Simulation summary

MACE-MPA-0 (machine-learned potential) predicts that rhombohedral Ta-W-Co compound Ta2WCo9 in R3m has a bulk modulus of 243 GPa.
PBEsol predicts that Ni has a bulk modulus of 228 GPa. Experimentally, it has a bulk modulus of 187.6 GPa (0 K).
PET-OMAD-S (machine-learned potential) gives trigonal GaAl2As2Bi in P3m1 (fixed GaAl2As2Sb cell) a bulk modulus of 62 GPa.
PBE gives antiperovskite SnCa3O in Pm-3m a bulk modulus of 55 GPa.
PBE predicts that tetragonal ZrRuPtSi2 (zirconium ruthenium platinum silicide) in I-4m2 has a bulk modulus of 193 GPa.
PET-OMAD-S (machine-learned potential) predicts that tetragonal HfTiC2 (hafnium titanium carbide) in P4/mmm has a bulk modulus of 248 GPa.
SevenNet-0 (machine-learned potential) gives L12 ScPt3 in Pm-3m a bulk modulus of 175 GPa.
MACE-MPA-0 (machine-learned potential) gives Fe4Co3Ni in P4/mmm a bulk modulus of 197 GPa.
SevenNet-l3i5 (machine-learned potential) gives orthorhombic LaSbO4 in Cmc21 a bulk modulus of 126 GPa.
LDA gives rhombohedral Sn2Ge5C in R3m a bulk modulus of 76 GPa.
WC predicts that trigonal Pt-Cu-Sn compound PtCuSn2 in P-3m1 has a bulk modulus of 112 GPa.
PBEsol predicts that cubic Sr2TiFeO6 (strontium titanium iron oxide) in Fm-3m (fixed Sr2RuFeO6 cell) (remark: doubtful) has a bulk modulus of 154 GPa.
PET-OMat-S (machine-learned potential) gives Sn2Si2CGe3 in Amm2 a bulk modulus of 63 GPa.
MACE-MPA-0 (machine-learned potential) gives hexagonal VTaC2 (vanadium tantalum carbide) in P-6 a bulk modulus of 234 GPa.
LAK gives zinc blende HfC in F-43m a bulk modulus of 165 GPa. In the lab, HfC (Fm-3m) shows a bulk modulus of 241 GPa (298 K).
PET-OMat-S (machine-learned potential) predicts that rhombohedral Co3PtSi4 (cobalt platinum silicide) in R3 has a bulk modulus of 207 GPa.
SevenNet-0 (machine-learned potential) gives monoclinic WMo7N8 (tungsten molybdenum nitride) in Cm a bulk modulus of 349 GPa.
PET-OMat-S (machine-learned potential) gives trigonal Ta2NbC3 (tantalum niobium carbide) in P-3m1 a bulk modulus of 304 GPa.
PET-OMAD-S (machine-learned potential) predicts that trigonal Al3PAsSb in P3m1 has a bulk modulus of 63 GPa.
MACE-MPA-0 (machine-learned potential) predicts that Co3Ni4Cu in P3m1 has a bulk modulus of 191 GPa.
PBE+D3(BJ) gives trigonal HfSSe in P-3m1 a bulk modulus of 38 GPa.
PBEsol gives Y4AgHg2In in R-3m a bulk modulus of 72 GPa.
PET-OMat-S (machine-learned potential) gives rhombohedral La2RuAlO6 (lanthanum ruthenium aluminum oxide) in R-3 a bulk modulus of 182 GPa.
r²SCAN+rVV10 predicts that B2 AlCo in Pm-3m (fixed CoFe cell) has a bulk modulus of 188 GPa. When unstrained AlCo (CsCl type, Pm-3m) is measured, the bulk modulus is 162 GPa.
PET-MAD-S 1.6 (machine-learned potential) gives hexagonal Y2BiP3 (yttrium bismuth phosphide) in P-6m2 a bulk modulus of 78 GPa.
r2SCAN predicts that 2H-GaAs has a bulk modulus of 73 GPa. Experimentally, GaAs (cubic, F-43m) has a bulk modulus of 75 GPa.
PET-OMAD-S (machine-learned potential) gives rhombohedral CsKI2 (cesium potassium iodide) in R-3m (2 GPa) a bulk modulus of 20 GPa.
r2SCAN predicts that tetragonal NbTaC2 (niobium tantalum carbide) in P4/mmm has a bulk modulus of 325 GPa.
r2SCAN predicts that hexagonal WC has a bulk modulus of 404 GPa. In experiments on it, the bulk modulus is 383.8 GPa (polycrystal, ultrasonic velocities to 14 GPa).
PET-OMAD-S (machine-learned potential) gives monoclinic Ti3ZrSi2Ge2 in Pm a bulk modulus of 135 GPa.
PET-MAD-S 1.6 (machine-learned potential) gives monoclinic Ba4P2FCl in C2/m a bulk modulus of 29 GPa.
MACE-MPA-0 (machine-learned potential) predicts that CSi2O6 in C2 has a bulk modulus of 90 GPa.